Computed values

Formula & Space group & Method & Result & lab value \\
\hline
Ge₂SeS₃ & C2, no. 5 & DFT-r2SCAN & net spin moment 0.0 μB/atom & - \\
ZnFeMoO₄ & Imma, no. 74 & r²SCAN+U & largest site-resolved magnetic moment 3.99 μB; saturation magnetic polarisation J_s 0.00 T; energy by which FM order is favored over the best competing order -137 meV per magnetic atom & - \\
KGe₃AsS₅ & P1, no. 1 & DFT-HSE06 & calculated band gap E_g 2.1 eV & - \\
TlBaLaCuO₅ & Aem2, no. 39 & DFT-r2SCAN & calculated band gap E_g 0.7 eV & - \\
Cs₂SnI₂Br₄ & I4/mmm, no. 139 & DFT-r2SCAN & net spin moment 0.0 μB/atom & - \\
NbWO₄ & P2₁, no. 4 & DFT-r2SCAN & heat of formation -2.4 eV atom⁻¹ & - \\
Zr₂Cu & I4/mcm, no. 140 & DFT-r2SCAN & calculated band gap E_g 0.0 eV & Zr2Cu (I4/mmm): band gap = 0 eV (a metal, no gap) \\
TiH & R-3m & DFT-r2SCAN & heat of formation -0.4 eV atom⁻¹ & - \\
W8B2C7 & R-3m & DFT-r2SCAN & heat of formation -0.2 eV atom⁻¹ & - \\
EuPdPb & Pnma & DFT-PBE & net spin moment 2.3 μB/atom & saturation moment per atom = 2.133 μB (powder, in a saturating field, 3 K, vibrating sample magnetometry at 80 kOe) \\
cubic sodium selenoantimonate & - & r²SCAN+rVV10 & V/N 26 Å^3/atom & volume = 26.38 Å³/atom (diffraction) \\
BaAg2Te2 & Pnma & r²SCAN+rVV10 & V/N 30 Å^3/atom & - \\
Ca₃Fe₂O₅Cl₂ & I4/mmm, no. 139 & r²SCAN+U+rVV10 & heat of formation -2.5 eV atom⁻¹ & - \\
MnGeCl₄ & Fdd2, no. 43 & a study of an altermagnet's splitting in HSE06 (with r²SCAN+U's k-mesh correction) & average altermagnetic spin splitting (HSE06) 0.035 eV & - \\
MgSn₃ & Pm-3m, no. 221 & DFT-PBE & shear elastic modulus 10 GPa; E-modulus 28 GPa & - \\
LiAg & P-6m2, no. 187 & DFT-r2SCAN & net spin moment 0.0 μB/atom & - \\
LiLuSi & P-62m, no. 189 & DFT-r2SCAN & V/N 19 Å^3/atom & - \\
NbS₄ & C2/m, no. 12 & HSEsol & mass density 3.13 g/cm3; decomposition energy ΔE_d (compound minus competing phases) 262 meV atom⁻¹ & NbS4 (amorphous): density = 3.38 g/cm³ (mechanochemically prepared powder, gas pycnometry) \\
K2Au7Zn3 & P-6m2 & DFT-r2SCAN & mass density 11.04 g/cm3; cohesive energy 2.78 eV atom⁻¹; total DOS at the Fermi energy 0.34 per eV per atom & - \\
PdBi₂ & Pnnm, no. 58 & DFT-r2SCAN & heat of formation -0.2 eV atom⁻¹ & - \\
BiBO₃ (bismuth orthoborate) & P2₁3, no. 198 & DFT-HSE06 & calculated lowest direct bandgap 5.46 eV; mass density 3.60 g/cm3 & - \\
Ca2GeSiN4 & Pbca & DFT-r2SCAN & calculated band gap E_g 3.7 eV & - \\
NpMn₂Ge₂ & I4/mmm, no. 139 & DFT-r2SCAN & mass density 8.85 g/cm3; decomposition energy ΔE_d (compound minus competing phases) -78 meV atom⁻¹; cohesive energy 4.23 eV atom⁻¹; total DOS at the Fermi energy 0.30 per eV per atom & - \\
Ti₃Fe₄Ge & I4₁/amd, no. 141 & DFT-PBE & net spin moment 0.0 μB/atom & - \\
Cs₂U₂O₇ (cesium diuranate) & C2/m, no. 12 & r²SCAN+U & mass density 6.48 g/cm3; decomposition energy ΔE_d (compound minus competing phases) 0 meV atom⁻¹ & - \\
W₂ReB₂C & Cmmm, no. 65 & BEEF-vdW & net spin moment 0.0 μB/atom & - \\
(001) LuNbOs₂ surface & P4/mmm, no. 123 & DFT-r2SCAN & surface energy per unit area 2.4 J/m^2 & - \\
NaBiS₂ (sodium bismuth sulfide) & Fd-3m, no. 227 & DFT-PBE & heat of formation -0.8 eV atom⁻¹ & - \\
KCr₂F₆ & Cm, no. 8 & r²SCAN+U & V/N 14 Å^3/atom & - \\
K₂SiSe₃ & C2/m, no. 12 & diffusion Monte Carlo on cohesion (with LDA's fixed nodes) & cohesive energy E_coh from diffusion quantum Monte Carlo 3.51 eV atom⁻¹ & - \\
MoTeSe & P3m1, no. 156 & DFT-HSE06 & calculated lowest direct bandgap 0.30 eV & - \\
ZrTi & P6/mmm, no. 191 & DFT-r2SCAN & V/N 21 Å^3/atom & - \\